zinc blende HgSe (F-43m) | r2SCANh | volume per atom: 29.3 Å³ per atom [experiment: volume 27.98 Å³/atom (diffraction)]
Pt (Fm-3m) | MS2 | volume per atom: 14.9 Å³ per atom [experiment: volume 15.09 Å³/atom (diffraction)]
cubic perovskite KMnF3 (Pm-3m) | r2SCAN+rVV10 | volume per atom: 14.5 Å³ per atom [experiment: volume 14.65 Å³/atom (293 K, diffraction)]
Ga2 Ge1 S6 Sn1 (Fdd2) | revPBE | volume per atom: 26.9 Å³ per atom [experiment: volume 23.79 Å³/atom (298 K, diffraction)]
Cr1 O4 Y1 (I41/amd) | LAK | volume per atom: 13.5 Å³ per atom [experiment: volume 13.17 Å³/atom (diffraction)]
brannerite-type MgV2O6 (C2/m) | vdW-DF-cx | volume per atom: 11.0 Å³ per atom [experiment: volume 11.28 Å³/atom (diffraction)]
Ag2 O4 W1 (Pnn2) | hybrid DFT (HSE06) | volume per atom: 14.3 Å³ per atom
rock-salt SrSe (Fm-3m) | RPBE | volume per atom: 32.5 Å³ per atom [experiment: volume 30.23 Å³/atom (diffraction)]
Yb (Fm-3m) | HSEsol | volume per atom: 40.3 Å³ per atom [experiment: Yb (P63/mmc): volume 41.63 Å³/atom (diffraction)]
sphene (CaTiSiO5) (C2/c) | B3LYP | volume per atom: 11.8 Å³ per atom [experiment: volume 11.49 Å³/atom (diffraction)]
half-Heusler TiNiSn | r2SCAN0 | volume per atom: 16.8 Å³ per atom [experiment: volume 17.44 Å³/atom (diffraction)]
B4 Ce1 (P4/mbm) | LAK | volume per atom: 10.8 Å³ per atom [experiment: volume 10.64 Å³/atom (diffraction)]